We ran DD-RSH-CAM on trigonal Ba2SrS3 (P-3m1) and found that its computed smallest direct gap is 4.111 eV. When Y2LuAlO6 (R-3) (+2% biaxial strain in the (10-10) plane, other dimensions held) is calculated with HSE06 hybrid DFT, the computed smallest direct gap is 5.811 eV. We ran AM05+U on rhombohedral MgCd2ZnTe4 (R3m) and found that its computed smallest direct gap is 0.929 eV. When alpha-WSnO4 is calculated with DFT-LDA, the computed smallest direct gap is 1.540 eV. In the lab, WSnO4 (β (cubic), P213) shows a band gap of 2.7 eV (direct, approximate). We ran HSE06 hybrid DFT on Ta2O5 (Cmmm) and found that its computed smallest direct gap is 4.227 eV. As measured, Ta2O5 (Amm2) has a band gap of 4.0 eV (powder, diffuse reflectance). We ran M11 on hexagonal lithium peroxide (P-62m) (6 GPa) and found that its computed smallest direct gap is 11.16 eV. In the lab, LiO (P63/mmc) at ambient pressure shows an optical gap of 3.0 eV (powder, 295 K, UV/Vis diffuse reflectance). When rhombohedral MgHfN2 (R-3m) (-0.5% [0001] uniaxial strain) is calculated with DFT (PBEsol), the computed smallest direct gap is 2.360 eV. When orthorhombic ordered AlAs0.25Sb0.75 (Amm2) (1 GPa) is calculated with HSE06 hybrid DFT, the computed smallest direct gap is 1.181 eV.